First-principles data

r²SCAN+SOC gives Pd₄V₅Ta (Cmmm) an energy of formation of -0.2 eV/atom.
PBEsol gives VTa2NbC4 (P4/mmm) a lowest optical phonon at the zone centre (negative if imaginary) of 112.1 cm⁻¹.
MACE-MPA-0+D3(BJ) (machine-learned potential) gives ZrS₂ (P6₃mc) (ε_biax = -4.5% in the (0001) plane) (remark: without LO-TO splitting) a top optical phonon of 348 cm-1. In the lab, unstrained ZrS2 (1T trigonal, P-3m1) shows a highest zone-centre phonon of 334 cm⁻¹ (300 K, micro-Raman spectroscopy).
rev-vdW-DF2 predicts that Zr₂O (P3̄1m) has a density of states within about 0.2 eV of the Fermi level of 0.465 states/eV per atom.
HSE06 gives Co₂Si (Fm3̄m) (+2% biaxial strain parallel to (001), zero out-of-plane strain) (remark: without LO-TO splitting) a top optical phonon of 423 cm-1.
HSE12s predicts that FeV₅ (P4/mmm) has a volume of 12 Å³/atom.
LDA gives SnIrMnTi (F4̄3m) a bulk modulus of 236 GPa.
r2SCAN gives AlNiFeTa (F4̄3m) a net moment of 0.5 μB/atom.
r²SCAN50 predicts that TaRbSCl₄ (C2) (+2% biaxial strain parallel to (010), zero out-of-plane strain) has a calculated band gap of 6.3 eV.
mBJ predicts that Ga₃AsSb₂ (Imm2) (with the lattice vectors of In₃AsSb₂) has a calculated band gap of 0.0 eV.
PBEsol gives SnIn₂Au₃ (R32) a volume of 22 Å³/atom.
MACE-MPA-0 (machine-learned potential) gives SnB2TiO6 (R-3) (remark: without LO-TO splitting) a top optical phonon of 1156 cm-1.
CHGNet 0.3.0 (machine-learned potential) gives L12 Ni₃Ge (ε_biax = -1.5% in the (111) plane) an energy relative to the unstrained cell of 3.320 meV/atom and a mean in-plane stress, positive in tension of -2.964 GPa.
AM05 predicts that Ag₂CaSiSTe₃ (Cm) has a volume of 28 Å³/atom.
r2SCAN predicts that CrTaN (P4/nmm) (with the lattice vectors of ZrCrN) has a mean distance to the nearest neighbour of 2.123 Å and a mean distance from the Ta site to its 5 nearest neighbours of 2.257 Å.
PET-MAD-S 1.6 (machine-learned potential) predicts that Ga4Sn2TeS (I-4) has a transverse speed of sound in a polycrystal of 2.091 km/s and an elastic Debye temperature of 229.3 K.
BLYP predicts that Ag₃Na₃Sb₂ (R3̄m) has an energy of formation of -0.4 eV/atom.
PBEsol+DMFT gives B2 CoGa (Pm-3m) (+2% uniaxial strain along [001]) a largest lasting moment of a d shell in the paramagnet of 0.210 μB, a largest instantaneous moment of a d shell of 1.371 μB and a mass enhancement of the quasiparticles of 1.519.
HISS predicts that Zn₂Cd₄Ca (I4/mmm) has a density of states within about 0.2 eV of the Fermi level of 0.228 states/eV per atom.
LDA gives HgSe (P3₂21) a lowest optical phonon at the zone centre (negative if imaginary) of 28.65 cm⁻¹.
mBEEF predicts that Al₃Nb₂Hf₂ (P6/mmm) has an energy of formation of -0.3 eV/atom.
optB86b-vdW+U+SOC gives Lu2B (Fm-3m) a density of states within about 0.2 eV of the Fermi level of 0.782 states/eV per atom.
HSE12s+SOC predicts that Ga₅PAs₂Sb₂ (R3m) (remark: doubtful: the gap is so narrow that the bands may be crossed or inverted) has a calculated smallest direct gap of 0.046 eV.
PBEsol+DMFT gives WNbVP₃ (R3) a largest lasting moment of a d shell in the paramagnet of 0.207 μB, a largest instantaneous moment of a d shell of 1.849 μB and a mass enhancement of the quasiparticles of 1.152.